Calculated properties

Q: What does PBEsol give for AuGaSe₂ (space group P4₂/m, #84)?
A: The calculated widest band gap in the vicinity of the Fermi level is 1.912 eV and the calculated gap between the highest occupied and lowest unoccupied levels is 1.912 eV.

Q: What does HSE06 give for Cu_W in scheelite-type O₄SrW (site fraction 1/8)?
A: The calculated widest band gap in the vicinity of the Fermi level is 2.507 eV, the calculated gap between the highest occupied and lowest unoccupied levels is 2.507 eV, the M_tot per cell is 5 μB and the maximum spin magnetic moment on a single atom is 0.908 μB.

Q: What does HSE06 give for Lu substituting for Sc in BaScTe3 (space group P-1) (1 in 6) (remark: doubtful: it relaxed to a cell whose proportions differ from the given one's by over 8%)?
A: The calculated widest band gap in the vicinity of the Fermi level is 1.943 eV and the calculated gap between the highest occupied and lowest unoccupied levels is 1.943 eV.

Q: What does LDA give for Bi substituting for In (site 3 of 3) in In7Te10 (space group R32) (1 in 14)?
A: The calculated widest band gap in the vicinity of the Fermi level is 0.769 eV and the calculated gap between the highest occupied and lowest unoccupied levels is 0.769 eV.

Task: estimate the B3LYP result for GeHfO₄ (space group I4₁/amd, #141).
Answer: calculated widest band gap in the vicinity of the Fermi level 6.399 eV and calculated gap between the highest occupied and lowest unoccupied levels 6.399 eV

Q: What does r²SCAN give for Ta_Mo (site 1 of 2) in MoN₃Sr (space group P1, #1) (site fraction 1/6)?
A: The calculated widest band gap in the vicinity of the Fermi level is 0.523 eV and the calculated gap between the highest occupied and lowest unoccupied levels is 0.523 eV.

Task: estimate the r²SCAN result for Al₄In₃N₈Sc (space group C2, #5).
Answer: calculated widest band gap in the vicinity of the Fermi level 2.286 eV and calculated gap between the highest occupied and lowest unoccupied levels 2.286 eV

Q: What does HSE06 give for Si substituting for Al (site 1 of 4) in Ga2Al2NP3 (space group Pm) (1 in 8)?
A: The calculated widest band gap in the vicinity of the Fermi level is 1.353 eV and the calculated gap between the highest occupied and lowest unoccupied levels is 0.000 eV.

Q: What does WC give for Cd_Cu in CuInO₆Si₂ (space group R3, #146) (site fraction 1/4)?
A: The calculated widest band gap in the vicinity of the Fermi level is 0.604 eV and the calculated gap between the highest occupied and lowest unoccupied levels is 0.000 eV.

Q: What does HSE06 give for Bi substituting for S (next to 2 Cu) in RbGd2CuS4 (space group Cmcm) (1 in 16)?
A: The calculated widest band gap in the vicinity of the Fermi level is 0.347 eV and the calculated gap between the highest occupied and lowest unoccupied levels is 0.000 eV.

Task: estimate the HSE06 result for a neutral Cs vacancy in CsMnBr3 (space group P63/mmc) (30-atom cell) (remark: not the ground state).
Answer: calculated widest band gap in the vicinity of the Fermi level 3.327 eV, M_tot per cell 29 μB and maximum spin magnetic moment on a single atom 4.498 μB

Q: What does PBEsol give for LiRuF6 (space group P312)?
A: The calculated widest band gap in the vicinity of the Fermi level is 0.964 eV and the calculated gap between the highest occupied and lowest unoccupied levels is 0.964 eV.

Q: What does HSE06 give for Ag₂CuFrSe₂ (space group C2/m, #12)?
A: The calculated widest band gap in the vicinity of the Fermi level is 2.700 eV and the calculated gap between the highest occupied and lowest unoccupied levels is 2.700 eV.

Q: What does HSEsol give for neutral C_N (site 2 of 2) in a sheet of B₂C₈N₈Zn (19-site supercell)?
A: The calculated widest band gap in the vicinity of the Fermi level is 4.238 eV, the calculated gap between the highest occupied and lowest unoccupied levels is 2.094 eV, the M_tot per cell is 1 μB and the maximum spin magnetic moment on a single atom is 0.260 μB.

Q: What does DD-r2SCANH give for Ga3Al3B2P8 (space group R3m)?
A: The calculated widest band gap in the vicinity of the Fermi level is 1.587 eV and the calculated gap between the highest occupied and lowest unoccupied levels is 1.587 eV.

Q: What does HSE06 give for NbRb₃Se₃Te (space group R3m, #160)?
A: The calculated widest band gap in the vicinity of the Fermi level is 2.596 eV and the calculated gap between the highest occupied and lowest unoccupied levels is 2.596 eV.

Q: What does DD-r2SCANH give for Al₄AsNP₂ (space group Pmm2, #25)?
A: The calculated widest band gap in the vicinity of the Fermi level is 1.743 eV and the calculated gap between the highest occupied and lowest unoccupied levels is 1.743 eV.

In the lab, undoped BeTe (zinc blende, F-43m) shows a band gap of 2.8 eV (300 K, indirect, optical reflection).
Task: estimate the SOGGA11-X result for Si_Te in B3 BeTe (site fraction 1/27).
Answer: calculated widest band gap in the vicinity of the Fermi level 1.875 eV and maximum spin magnetic moment on a single atom 0.351 μB

Task: estimate the HSE06 result for a sheet of SnPtO4.
Answer: calculated widest band gap in the vicinity of the Fermi level 3.836 eV and calculated gap between the highest occupied and lowest unoccupied levels 3.836 eV

In the lab, La2O3 (P-3m1) shows a band gap of 5.8 eV (hexagonal).
Q: What does HSE06 give for A-La₂O₃?
A: The calculated widest band gap in the vicinity of the Fermi level is 5.288 eV and the calculated gap between the highest occupied and lowest unoccupied levels is 5.288 eV.

Task: estimate the r²SCAN result for a neutral Sc vacancy (site 3 of 3) in Y2Sc3InN6 (space group Pmm2) (24-atom cell) (remark: doubtful: the moment doesn't fit the electron count, so bands are partly filled on this k-mesh).
Answer: calculated widest band gap in the vicinity of the Fermi level 1.089 eV and calculated gap between the highest occupied and lowest unoccupied levels 0.000 eV

Task: estimate the CAM-B3LYP result for C substituting for N (site 1 of 8) in In2Ga3Al3N8 (space group R3m) (3.12% C).
Answer: calculated widest band gap in the vicinity of the Fermi level 0.752 eV, calculated gap between the highest occupied and lowest unoccupied levels 0.000 eV and maximum spin magnetic moment on a single atom 0.309 μB

Task: estimate the HSE06+D3(BJ) result for Cl_S in ordered GaSe₀.₅S₀.₅ (space group R3̄m, #166) (site fraction 1/8) (remark: doubtful).
Answer: calculated widest band gap in the vicinity of the Fermi level 0.566 eV, M_tot per cell 0.500 μB and maximum spin magnetic moment on a single atom 0.045 μB

Task: estimate the HSE06 result for Sc_Ca (site 1 of 2) in two-layer pseudowollastonite (CaO₃Si) (space group C2/c, #15) (site fraction 1/6).
Answer: calculated widest band gap in the vicinity of the Fermi level 5.414 eV, calculated gap between the highest occupied and lowest unoccupied levels 1.056 eV, M_tot per cell 1 μB and maximum spin magnetic moment on a single atom 0.625 μB

Task: estimate the sX-LDA result for Ge_Ni (site 3 of 3) in Ba₆Ni₅O₁₅ (space group R32, #155) (site fraction 1/5) (remark: doubtful).
Answer: calculated widest band gap in the vicinity of the Fermi level 2.265 eV, calculated gap between the highest occupied and lowest unoccupied levels 1.770 eV, M_tot per cell 2 μB and maximum spin magnetic moment on a single atom 1.744 μB

Task: estimate the HSE06 result for CsCu3O2 (space group P-3m1).
Answer: calculated widest band gap in the vicinity of the Fermi level 2.888 eV and calculated gap between the highest occupied and lowest unoccupied levels 2.888 eV

Q: What does PBEsol give for neutral v_O (site 3 of 4) in O₇P₂Si (space group P2₁/c, #14) (40-site supercell)?
A: The calculated widest band gap in the vicinity of the Fermi level is 4.108 eV and the calculated gap between the highest occupied and lowest unoccupied levels is 4.108 eV.

Task: estimate the HSE06+D3(BJ) result for Bi₃SbSe₃Te₃ (space group Cm, #8).
Answer: calculated widest band gap in the vicinity of the Fermi level 0.482 eV and calculated gap between the highest occupied and lowest unoccupied levels 0.482 eV

Task: estimate the PBEsol+SOC result for Mn_Cu in AgCu₂PS₄ (space group I4̄2m, #121) (site fraction 1/8).
Answer: calculated widest band gap in the vicinity of the Fermi level 0.627 eV and calculated gap between the highest occupied and lowest unoccupied levels 0.068 eV

Task: estimate the WC result for Cd_Al (site 1 of 2) in AlBa₂O₆Ta (space group R3̄m, #166) (site fraction 1/4).
Answer: calculated widest band gap in the vicinity of the Fermi level 3.202 eV and calculated gap between the highest occupied and lowest unoccupied levels 0.000 eV

Task: estimate the SCAN+rVV10 result for Se_O in double perovskite AlO₆Sr₂Ta (site fraction 1/24).
Answer: calculated widest band gap in the vicinity of the Fermi level 3.646 eV and calculated gap between the highest occupied and lowest unoccupied levels 3.646 eV

Experiment gives undoped MgO4W (P2/c) a band gap of 4.95 eV (77 K, excitation threshold of thermally stimulated luminescence).
Q: What does PBEsol give for Co_Mg in wolframite-type MgO₄W (site fraction 1/8) (remark: doubtful)?
A: The calculated widest band gap in the vicinity of the Fermi level is 0.687 eV.